{"compound": "monoclinic CsGaSe2(001) surface", "space_group": "C2/c, no. 15", "system": "11.3-Å-thick slab", "method": "LDA", "calculated electronic band gap [eV]": 2.30}
{"compound": "PdAg8", "space_group": "I4/mmm", "system": "(110) surface, 12.1 Å film", "method": "MVS", "work function [eV]": 4.12}
{"compound": "trigonal FeCoNi2", "space_group": "P-3m1, no. 164", "method": "optB88-vdW", "DOS near EF (about ±0.2 eV) [states/eV per atom]": 1.052, "average Fermi velocity [10⁵ m/s]": 2.888, "spin polarization ratio near the Fermi energy [%]": -67.31, "maximum spin magnetic moment on a single atom [μB]": 2.520}
{"compound": "RbLiCrO4", "space_group": "P31c", "system": "Cl substituting for O (5-fold site), 1 in 24", "method": "WC", "calculated widest DOS gap near the Fermi level EF [eV]": 2.694}
{"compound": "monoclinic Mg6AuZn", "space_group": "C2/m, no. 12", "system": "Cd substitutional on Au, 1 of 4 replaced", "method": "r2SCAN", "lattice constant a [angstrom]": 6.592, "cell parameter along the b axis [angstrom]": 6.567, "c-axis length [angstrom]": 8.114, "average bond length at the dopant site (8 nearest neighbors) [angstrom]": 2.915, "change in average atomic volume [%]": 1.411}
{"compound": "PtPdCu2", "space_group": "Fm-3m", "system": "(110) surface, 10.5 Å film", "method": "r²SCAN+SOC", "work function [eV]": 5.19}
{"compound": "orthorhombic Mg2CuNiGe2(010) surface", "space_group": "Ibam, no. 72", "system": "18.5-Å-thick slab", "method": "r2SCAN", "work function [eV]": 3.70}
{"compound": "Ir3Rh3Co10", "space_group": "C2", "method": "PET-OMat-S (machine-learned potential)", "heat of formation [eV per atom]": 0.05}
{"compound": "cubic BaSrZnWO6", "space_group": "F-43m, no. 216", "system": "neutral Zn-on-Sr antisite defect, relative to the pure elements, supercell of 40 atoms", "method": "PBEsol", "remark": "doubtful: the cell's symmetry or starting geometry may have kept it from a lower structure", "defect formation enthalpy ΔHf [eV]": 7.15}
{"compound": "orthorhombic TiGeO4", "space_group": "Pmmm, no. 47", "system": "Ga substitutional on Ti (site 1 of 2), 1 of 8 replaced", "method": "r2SCAN", "lattice constant a [angstrom]": 2.902, "cell parameter along the b axis [angstrom]": 6.391, "c-axis length [angstrom]": 6.394, "average bond length at the dopant site (6 nearest neighbors) [angstrom]": 1.952, "change in average atomic volume [%]": -0.061}
{"compound": "monoclinic ordered Sn0.5Ge0.5O2(001) surface", "space_group": "C2/m, no. 12", "system": "22.3-Å-thick slab", "method": "HSE12", "E_vac − E_VBM [eV]": 9.86}
{"compound": "rhombohedral Rb2CdSe2O6", "space_group": "R-3m, no. 166", "system": "Bi substitutional on Se, 1 of 6 replaced", "method": "r2SCAN", "calculated widest DOS gap near the Fermi level EF [eV]": 3.549, "calculated E_LUMO − E_HOMO [eV]": 0.653, "experiment": "undoped Rb2CdSe2O6 (R-3m): band gap 4.75 eV (powder, UV-vis diffuse reflectance)"}